formula  symmetry  case  experiment  theory  remark  result
barium tin oxide(112̄0)  R3̄, No. 148  11.4 Å film  BaSnO3 (Pm-3m): ionisation energy = 7.01 eV  r2SCAN+D3(BJ)  -  ionization energy 5.83 eV
Sc4Pt2PdCu  R-3m  neutral Pd-on-Pt antisite, 32-atom cell, from the pure elements  -  GGA-PBEsol  -  formation energy 0.75 eV
Sn₅Ge₇  P4̄m2, No. 115  substitutional gallium impurity at the germanium site (GaGe) (site 4 of 4), 1 in 14  -  optB88-vdW  -  density of states within about 0.4 eV of the Fermi level 0.183 states/eV per atom
Ba₂ZnNAs  P2₁/m, No. 11  neutral arsenic self-interstitial (Asᵢ), 30-atom cell, from the pure elements  -  vdW-DF3-opt1  doubtful: it includes the strain energy of another functional's geometry  formation energy 1.39 eV
Co₅Si(101)  P4/mmm, No. 123  5.0 Å film  -  PET-OMat-S (machine-learned potential)  -  surface energy 2.29 J/m²
Y₆RhTe₂  P31m, No. 157  -  -  HSE  -  density of states within about 0.4 eV of the Fermi level 0.783 states/eV per atom
Mg2La3In  P4/mmm  (110) surface, 11.0 Å film  -  GGA-PBEsol  -  density of states within about 0.2 eV of the Fermi level 1.136 states/eV per atom
ordered RbInSe₁.₅S₀.₅  Pm, No. 6  -  -  SevenNet-l3i5 (machine-learned potential)  -  shear modulus (Hill average) 14.46 GPa; Young's modulus (Hill average) 37.80 GPa; highest zone-centre vibration of the computed cell 206.9 cm⁻¹; energy of mixing from RbInS2 and RbInSe2 in the R-3m structure 6.604 meV/atom; Poisson's ratio (Hill average) 0.307; longitudinal speed of sound in a polycrystal 3.285 km/s
MnFe4  Fmmm  -  -  GGA-PBEsol  -  magnetic moment 1.84 μB per atom
LiZrMn₂Se₆  P3̄m1, No. 164  neutral selenium-site vacancy (VSe) (next to 3 Zr), 30-atom cell  -  MVS  -  density of states within about 0.4 eV of the Fermi level 0.462 states/eV per atom; spin polarisation near the Fermi level 64.78 %; largest spin moment on one atom 3.939 μB
ScZr₄Zn₅  P4/mmm, No. 123  neutral antisite zinc on the zirconium sublattice (ZnZr) (site 2 of 2), 40-atom cell, from the pure elements  -  vdW-DF-cx  doubtful: it includes the strain energy of another functional's geometry  formation energy 0.55 eV
YPdSn  P31m, No. 157  -  -  r2SCAN+SOC  -  density of states within about 0.4 eV of the Fermi level 0.377 states/eV per atom
Bi₂Sb₂Ga₂Te₉  C2/m, No. 12  2D form, 1 layer  -  HSE  -  calculated band gap 0.71 eV
B2 CoAl  Pm-3m  Ni substituting for Co, 1 in 16  -  r²SCAN  -  lattice constant a 2.826 Å; mean distance from the doped site to its 8 nearest neighbours 2.460 Å; change in volume per atom 0.312 %
Fe₅Ga  C2/m, No. 12  -  -  LDA  -  magnetic moment 1.87 μB per atom
Ni₃AuO  Pm3̄m, No. 221  substitutional nitrogen impurity at the oxygen site (NO), 1 in 7  -  r²SCAN  -  lattice constant a 3.828 Å; mean distance from the doped site to its 6 nearest neighbours 1.851 Å; change in volume per atom -0.284 %
UCu₅  F4̄3m, No. 216  neutral copper-site vacancy (VCu) (16-fold site), 24-atom cell  -  GGA-PBEsol  doubtful: the cells may be in different spin or electronic states, so their differences needn't come from the stated change  net spin moment of the cell 6.328 μB
MgZn5SSe5  Pm  P substituting for Se (site 5 of 5), 1 in 10  -  r2SCAN+D3(BJ)-ATM  doubtful: the moment doesn't fit the electron count, so bands are partly filled on this k-mesh  net spin moment of the cell 0.554 μB; largest spin moment on one atom 0.138 μB
K2LiP  Cmcm  -  -  r²SCAN  -  volume 27.4 Å³ per atom
ordered Si₀.₅Ge₀.₂₅Sn₀.₂₅(100)  Ama2, No. 40  6.0 Å film, hydrogen-capped  -  r²SCAN  -  electron affinity 3.36 eV
β-iron monoboride(001)  -  7.9 Å film  -  PET-OMat-S (machine-learned potential)  -  surface energy 2.84 J/m²
WTi₇Si₅Ge₃  Pm, No. 6  neutral germanium-site vacancy (VGe) (next to 2 Ge, 2 Si, 7 Ti and 1 W), 32-atom cell, from the pure elements  -  r²SCAN  doubtful: it includes the strain energy of another functional's geometry  formation energy 1.66 eV
RhPt3Cu12  P4/mmm  -  -  GGA-PBEsol  -  formation energy -0.08 eV per atom
Ti3AgAl4  P2/m  neutral Al vacancy (next to 2 Ag, 4 Al and 6 Ti), 32-atom cell, from the pure elements  -  BEEF-vdW  doubtful: it includes the strain energy of another functional's geometry  formation energy 2.34 eV
Sc₆InAl₅  C2/m, No. 12  substitutional cadmium impurity at the aluminum site (CdAl) (site 3 of 3), 1 in 10  -  GGA-PBEsol  -  density of states within about 0.4 eV of the Fermi level 0.558 states/eV per atom
In₃Al₃P₅Sb  Cm, No. 8  neutral antisite antimony on the indium sublattice (SbIn) (site 1 of 3), 36-atom cell, from the pure elements  -  r²SCAN  -  formation energy 2.08 eV
tellurium dioxide  Ima2, No. 46  -  TeO2 (P41212): volume = 14.66 Å³/atom (diffraction)  MS1  -  volume 17.5 Å³ per atom
Hf₃Co₂Cu(110)  P4/mmm, No. 123  4.4 Å film  -  r²SCAN  -  surface energy 1.71 J/m²
MoRu₇Co₂  Cm, No. 8  -  -  r2SCAN+rVV10  -  density of states within about 0.4 eV of the Fermi level 1.000 states/eV per atom
Cu4MoSO10  Cm  -  -  PET-OMat-S (machine-learned potential)  -  shear modulus (Hill average) 15.79 GPa; Young's modulus (Hill average) 43.33 GPa; highest zone-centre vibration of the computed cell 1118 cm⁻¹; Poisson's ratio (Hill average) 0.372; longitudinal speed of sound in a polycrystal 4.268 km/s; transverse speed of sound in a polycrystal 1.929 km/s
LiSeAsS  Cm  (010) surface, 13.2 Å film  -  HSE  -  calculated band gap 1.04 eV
ordered Mg₀.₅Cd₀.₅SnAs₂  I4̄, No. 82  substitutional gold impurity at the cadmium site (AuCd), 1 in 8  -  PET-MAD-S 1.6+D3(BJ) (machine-learned potential)  -  substitution energy 1.09 eV